DFT results

WRh$_{4}$Zn$_{3}$ (P4/mmm); r2SCAN; modulus of rigidity (G): 78 GPa; Young's modulus (Y): 209 GPa
CsTa₃TeSe₃S₂ (Amm2, No. 38); r2SCAN; calculated density: 6.35 g/cm3; energy relative to the most stable decomposition products: -2 meV per atom; cohesive energy E$_{c}$: 5.15 eV/atom; DOS(E$_{F}$): 0.48 per eV per atom
SrCa$_{3}$O$_{2}$(O$_{2}$)$_{2}$ (P4/nmm); r2SCAN+rVV10; calculated density: 3.82 g/cm3; energy relative to the most stable decomposition products: 60 meV per atom; cohesive energy E$_{c}$: 5.13 eV/atom
MgZnGaS$_{3}$Cl (Pc); DD-RSH-CAM with spin-orbit coupling; theoretical DD-RSH-CAM direct–fundamental gap difference E$_{g}$,dir − E$_{g}$: 0.00 eV
inverse perovskite Ba$_{3}$SiO(121) slab; r2SCAN+rVV10 (remark: perhaps lowered by a distortion); E$_{surf}$: 0.60 J m⁻²
In$_{2}$Ti$_{4}$N$_{3}$ (R$\bar{3}$m); r2SCAN; modulus of rigidity (G): 97 GPa
InAlBi$_{2}$(102) slab (I$\bar{4}$2d); r2SCAN+rVV10; E$_{surf}$: 0.50 J m⁻²
PbHg6Al8Te20 (P1); r2SCAN+rVV10; bulk elastic modulus: 32 GPa
Y$_{2}$O$_{2}$(SO$_{4}$) (C2/c); r2SCAN; calculated density: 4.79 g/cm3; energy relative to the most stable decomposition products: -56 meV per atom; cohesive energy E$_{c}$: 6.09 eV/atom
Mg$_{2}$Cu(013) slab (Fddd); r2SCAN; E$_{surf}$: 1.02 J m⁻²
Ti$_{4}$Al$_{3}$Si$_{5}$(001) slab (Amm2); RPBE; RPBE-calculated hydrogen adsorption energy ΔE_H*: 0.27 eV
Sc$_{2}$B$_{3}$C(011) slab (Imm2); r2SCAN; E$_{surf}$: 2.13 J m⁻²
TmCuZn2O4 (P-3m1), (11-20) surface; r2SCAN; E$_{surf}$: 1.13 J m⁻²
Na2Al2Si2Te2Se5S (P1); HSE06; theoretical minimum direct band gap: 2.66 eV; theoretical band-gap energy (incl. SOC): 2.66 eV
NaBiS$_{2}$ (Fd$\bar{3}$m); DD-RSH-CAM with spin-orbit coupling; theoretical DD-RSH-CAM direct–fundamental gap difference E$_{g}$,dir − E$_{g}$: 0.32 eV
Fe$_{2}$MnSi (Fm$\bar{3}$m); r2SCAN; mean atomic volume: 10.8 Å3/atom [experiment: volume 10.92 Å³/atom (diffraction)]